Calculated properties

Crystal; Symmetry; Functional; Volume [Å³ per atom]; experimental value
SrCuBi; Cmcm; r²SCAN+D3(BJ)-ATM; 27; -
La2Pt2SbP; P3m1; r2SCAN meta-GGA; 24; -
gold(III) phosphate; I-4; r2SCAN meta-GGA; 12; -
YbAu3; Pmmn; DFT (PBEsol); 19; volume 18.70 Å³/atom (diffraction)
KAu3Sn3; Pmmn; r2SCAN meta-GGA; 24; volume 23.64 Å³/atom (293 K, diffraction)
Ga8Si3GeO4; C2; DFT (PBEsol); 17; -
SrTaNO2; I4cm; TPSSh; 13; -
TiCoAl5; P4/mmm; DFT (PBEsol); 15; -
Hf3Mo2Pd; Cmmm; DFT (PBEsol); 18; -
HfZr4In; P2/m; HISS; 23; -
Fe2CoNi4; I4/mmm; MEAM (force field); 11; -
RbHgBiBr6; P312; r2SCAN meta-GGA; 39; -